Computed values

- Pt-Ni compound Pt2Ni3 (C2/m), Mn-for-Ni substitution (site 1 of 2), on 1 of 18 sublattice sites: GGA-PBE a 8.278 Å, b lattice parameter 3.744 Å, c-axis length 5.868 Å, average nearest-neighbor distance at the 12-coordinate dopant site 2.649 Å, change in average atomic volume 0.627 %
- La-Ni-In compound La2Ni2In (P4/mbm): GGA-PBE a 7.669 Å, c-axis length 3.882 Å, mass density 7.419 g/cc, avg. NN distance rNN 2.825 Å, minimum nearest-neighbour distance 2.587 Å [measured: a = 7.645, c = 3.891 Å (tetragonal Mo2FeB2 type, single crystal, powder XRD)]
- zirconium tin telluride ZrSnTe4, nanosheet: LDA a 3.871 Å, b lattice parameter 7.070 Å, avg. NN distance rNN 2.869 Å, geometric thickness (center to center of the outermost atoms) 3.552 Å, average distance d_avg from Zr to the 6 nearest atoms 2.860 Å
- Nb4CoP (P4/mcc): GGA-PBE a 6.133 Å, c-axis length 5.012 Å [measured: a = 6.118, c = 4.996 Å (Nb4CoSi type, X-ray diffraction)]
- Mg3B2O6 (Pnnm), In substituting for Mg (site 2 of 2), 1 in 12: GGA-PBEsol a 4.552 Å, b lattice parameter 5.489 Å, c-axis length 8.400 Å, average nearest-neighbor distance at the 6-coordinate dopant site 2.321 Å, change in average atomic volume 2.840 %
- sodium zinc oxide Na2Zn2O3 (P21/c): r²SCAN a 5.796 Å, b lattice parameter 5.868 Å, c-axis length 5.937 Å
- ordered Mg0.5Zn0.5O (P3m1), Cu-for-Zn substitution (site 1 of 2), on 1 of 8 sublattice sites: GGA-PBEsol a 3.262 Å, c-axis length 10.28 Å, average nearest-neighbor distance at the 4-coordinate dopant site 1.983 Å, change in average atomic volume -0.189 %
- cesium silicide CsSi (I41/acd), Rb-for-Cs substitution (12-fold site), on 1 of 16 sublattice sites: GGA-PBEsol a 11.17 Å, c-axis length 18.20 Å, average nearest-neighbor distance at the 12-coordinate dopant site 3.784 Å, change in average atomic volume -0.528 %
- Cd2HgZn2S5 (R3m), Ga substituting for Zn (site 2 of 2), 1 in 8: r²SCAN a 4.026 Å, c-axis length 49.91 Å, average nearest-neighbor distance at the 4-coordinate dopant site 2.411 Å, change in average atomic volume 1.119 %
- AuCu3 (P-6m2): GGA-PBEsol a 2.686 Å, c-axis length 8.430 Å
- Sc4InN5 (R-3m), C substituting for N (site 3 of 3), 1 in 15: r²SCAN a 3.228 Å, c-axis length 39.24 Å, average nearest-neighbor distance at the 6-coordinate dopant site 2.283 Å, change in average atomic volume 0.803 %
- Ti-Au compound TiAu2 (I4/mmm): GGA-PBEsol a 3.413 Å, c-axis length 8.458 Å, mass density 14.89 g/cc, avg. NN distance rNN 2.788 Å, minimum nearest-neighbour distance 2.788 Å [measured: a = 3.419 Å]
- ordered Sn0.5Ge1.5SiN4 (Imm2), Bi-for-Si substitution, on 1 of 4 sublattice sites: GGA-PBEsol a 5.972 Å, b lattice parameter 5.934 Å, c-axis length 8.366 Å, average nearest-neighbor distance at the 6-coordinate dopant site 2.246 Å, change in average atomic volume 6.725 %
- TiSiC2 (P63mc): GGA-PBEsol a 3.169 Å, c-axis length 10.64 Å, mass density 3.589 g/cc, avg. NN distance rNN 1.928 Å, minimum nearest-neighbour distance 1.902 Å
- ordered In0.5Ga0.25Al0.25P (I-4): GGA-PBEsol a 5.669 Å, c-axis length 11.27 Å
- Ta2Nb3CN4 (P3m1), Si-for-C substitution, on 1 of 4 sublattice sites: GGA-PBE a 2.997 Å, c-axis length 14.56 Å, average nearest-neighbor distance at the 6-coordinate dopant site 2.378 Å, change in average atomic volume 2.498 %